Computed values

crystal	space group	functional	remark	formation energy per atom [eV/atom]	lab value
tetragonal Ga3Cd	P4/mmm	r2SCAN	-	0.1	-
orthorhombic PdK2ClBr3	Amm2	BLYP	-	-1.5	-
rhombohedral ZnCdSSe	R3m	MACE-MPA-0 (machine-learned potential)	-	-0.7	-
cubic In2Ti6O	Fm-3m	r2SCAN	-	-0.8	-
Cu2CdPbS2Se2	Fmm2	r2SCAN	-	-0.4	-
Sr2SiO4	Fddd	HSE06	-	-3.1	Sr2SiO4 (phase not stated): formation enthalpy -2302.9 kJ/mol (298 K)
orthorhombic Al2BAs2Sb	Imm2	LDA	-	-0.1	-
LaPdIn2	Fm-3m	MS2	doubtful: it includes the strain energy of another functional's geometry	-0.5	-
monoclinic SnCuLuS3	P2_1/m	SevenNet-l3i5 (machine-learned potential)	-	-1.0	-
monoclinic Ni2Zr6ON	C2/m	r2SCAN	-	-1.2	-
L12 Pd3Y	-	PBEsol	-	-0.9	formation enthalpy -316 kJ/mol (direct synthesis calorimetry)
orthorhombic FeMnSi8	Cmmm	LDA	doubtful: it includes the strain energy of another functional's geometry	-0.2	-
monoclinic PbSnRh10	C2/m	BLYP	-	0.0	-
rhombohedral AuRbF6	R-3m	optPBE-vdW	-	-1.7	-
rhombohedral Al3Pt2	R-3m	optB88-vdW	doubtful: it includes the strain energy of another functional's geometry	-0.6	Al3Pt2 (P-3m1): formation enthalpy -475 kJ/mol (quoted from the de Boer and Pretorius compilations)
CsKPdH2	R3m	HSE06	-	-0.3	-
orthorhombic AgPd2Sr2	Immm	HSE06	-	-0.6	-
MgSc2C2	P-3m1	r2SCAN	-	-0.3	-
orthorhombic Cd4BeS2Se3	Imm2	PET-OMat-S (machine-learned potential)	-	-0.6	-
Ti5MoSi2	P-4m2	r2SCAN	-	-0.5	-
RbAuS2	P4/mbm	PBEsol+D3(BJ)	-	-0.7	-
monoclinic Al2Cs2Sb2S	C2/m	TM	-	-0.7	-
tetragonal LiO	P4_2/mmc	SCAN+rVV10	-	-1.3	Li2O2 (P63/mmc): formation enthalpy -633 kJ/mol, or -1.64 eV/atom (298 K)
Rb2PbCl6	P-3m1	optB86b-vdW	-	-1.5	Rb2PbCl6 (Fm-3m): formation enthalpy -1293 kJ/mol (single crystal, 298 K)
tetragonal AgAu5	P4/mmm	PBEsol	-	0.0	-
CsCd4P2As	P4/mmm	optB88-vdW	-	-0.3	-
cubic GaInZr6	Pm-3	HSE06	-	-0.3	-
monoclinic GaInAsP	Cc	r2SCAN	-	-0.4	-
tetragonal CuPtAg	P4/nmm	r2SCAN	-	-0.1	-
monoclinic Al5Cu2Ru3	P2/m	HSE06	-	-0.7	-
SrCdIn	C2/m	HSE06	-	-0.5	-
orthorhombic MgPt2La2	Immm	PBEsol	-	-0.9	-